Task: estimate the optB88-vdW result for HfInSeS [#160].
Answer: N(E) within ~0.2 eV of E_F 0.453 states/eV per atom and ⟨v_F⟩ 4.918 10⁵ m/s

Task: estimate the r2SCAN+SOC result for CaMgAu2 [#123].
Answer: formation energy from the elements -0.7 eV/atom

Task: estimate the r2SCAN+D4 result for ordered Cs0.25K0.25Rb0.5NaTe [#107].
Answer: average electron effective mass 0.25 m_e

Task: estimate the PET-MAD-S 1.6 (machine-learned potential) result for Ga5N2PSbAs [#8].
Answer: compression modulus 86 GPa

Task: estimate the HSE03 result for PtPbBiO6 [#149] (remark: without LO-TO splitting).
Answer: top zone-centre optical mode 582 cm^-1

Task: estimate the AM05 result for ZnAl4As4S [R3m] (+1.6% biaxial strain in the (0001) plane).
Answer: strain energy 5.196 meV per atom and average of the two in-plane principal stresses (tension taken as positive) 2.318 GPa

Q: What does DFT-HSE06 give for SrMgGa2Al [#119] (remark: doubtful: it includes the strain energy of another functional's geometry)?
A: The formation energy from the elements is -0.4 eV/atom.

Task: estimate the DFT-HSE06 result for ordered Cd0.75Zn0.25O [#6].
Answer: calculated band gap 1.3 eV
In the lab, Cd0.75Zn0.25O (alloy, Fm-3m) shows an optical gap of 2.8 eV.